Calculated properties

At the PET-MAD-S 1.6 (machine-learned potential) level, Cd2 In1 Na1 S4 (I-42m) shows an elastic constant C44 of 19.36 GPa, a Poisson's ratio (Hill average) of 0.387, a longitudinal speed of sound in a polycrystal of 4.049 km/s, a transverse speed of sound in a polycrystal of 1.742 km/s and an elastic Debye temperature of 198.0 K.
According to PBEsol, Cd1 La1 Y1 Zn1 (P4mm) has a lowest optical phonon at the zone centre (negative if imaginary) of 83.66 cm⁻¹.
At the HSE06+D3(BJ) level, In1 S1 Sb1 Se2 (P3m1) shows a volume of 24.0 Å³ per atom.
At the MS2 level, TiGe2 (I4/mmm) (on the lattice of MoGe2) shows a density of states within about 0.2 eV of the Fermi level of 0.825 states/eV per atom and a mean Fermi velocity of 4.554 10⁵ m/s.
According to PBEsol, Ag1 In1 Sb1 (P4/nmm) has a calculated band gap of 0.00 eV.
At the PBEsol level, Ag2 Pb1 S4 Zn1 (I-4) (-1.5% biaxial (001) strain at constant perpendicular cell length) shows an energy relative to the unstrained cell of 4.547 meV/atom and a mean in-plane stress, positive in tension of -2.187 GPa.
At the AM05 level, Pd2Cu (P63/mmc) shows a volume of 13.6 Å³ per atom.
At the PET-OMAD-S (machine-learned potential) level, Ca2 Mg1 Pd2 (Immm) (+2.4% isotropic strain within the (001) plane) shows an energy relative to the unstrained cell of 9.098 meV/atom and a mean in-plane stress, positive in tension of 2.680 GPa.
As measured, unstrained SnTiO3 (R-3) has a band gap of 1.82 eV (powder, diffuse reflectance). At the LC-ωPBE level, SnTiO3 (P21/m) (on the lattice of PbTiO3) shows a calculated band gap of 8.23 eV.
At the PBEsol+SOC level, B2 Ba1 Lu1 O6 (R-3) shows a density of states within about 0.2 eV of the Fermi level of 0.772 states/eV per atom.
At the r²SCAN level, Cd2 Pb1 Rb2 Se4 (C2/m) (remark: doubtful) shows a hole mass (harmonic mean over directions) of 1.041 m_e.
At the r²SCAN level, C3 Ge4 Sn1 (P3m1) shows a calculated band gap of 0.00 eV.
At the r2SCAN+D3(BJ) level, γ-H4NBr (P4/nmm) (+1.5% uniaxial strain along [100], other dimensions held) shows an energy relative to the unstrained cell of 0.235 meV/atom and a uniaxial stress, positive in tension of 0.449 GPa.
At the HSE06 level, Cu8 Ni1 Pt1 (P4/m) (+0.8% isotropic strain within the (001) plane) shows an energy relative to the unstrained cell of 0.578 meV/atom and a mean in-plane stress, positive in tension of 1.042 GPa.
At the HSE06 level, Ag1 S1 Se1 Y1 (Cmm2) (uniaxial [010] strain of +2.25%) shows a calculated band gap of 1.82 eV.
According to PBEsol, Cu2 In2 S3 Te1 (C2) (strained +1.2% in shear between [100] and [010]) (remark: doubtful: the gap is so narrow that the bands may be crossed or inverted) has a calculated smallest direct gap of 0.059 eV.
At the GW (G0W0 from r2SCAN) level, Cs2IF (P4/mmm) shows a calculated band gap of 6.50 eV.
According to r²SCAN, Bi6 Ga5 In1 (P3m1) (cell parameters taken from InGa5Sb6) (remark: without LO-TO splitting) has a top optical phonon of 210 cm⁻¹.
At the PBEsol level, Ga1 In1 N4 Y2 (R3m) (remark: doubtful) shows a static permittivity of 13.9.
According to PET-OMat-S (machine-learned potential), Mg1 Ru4 Zr1 (F-43m) has a bulk modulus of 194 GPa.
At the r²SCAN level, La2BiSb2 (Immm) shows a density of states within about 0.2 eV of the Fermi level of 0.513 states/eV per atom, a shear modulus (Hill average) of 27.02 GPa, a Young's modulus (Hill average) of 69.85 GPa, a Poisson's ratio (Hill average) of 0.292, a longitudinal speed of sound in a polycrystal of 3.498 km/s and a transverse speed of sound in a polycrystal of 1.894 km/s.
At the HSEsol level, Mg1 S1 Se1 Zn1 (R3m) (+3% biaxial (10-10) strain at constant perpendicular cell length) shows a calculated band gap of 2.30 eV.
According to r²SCAN, As1 Hf1 P2 Ta2 (Amm2) (cell parameters taken from Ta2NbAsP2) has a density of states within about 0.2 eV of the Fermi level of 0.577 states/eV per atom, a Drude plasma energy (mean over directions) of 3.231 eV and a resistivity times mean free path, ρλ (mean over directions) of 17.38 10⁻¹⁶ Ω m².
At the HSE06 level, Ge1 Pb1 Si2 Sn4 (I-4) shows an energy of formation of 0.15 eV per atom.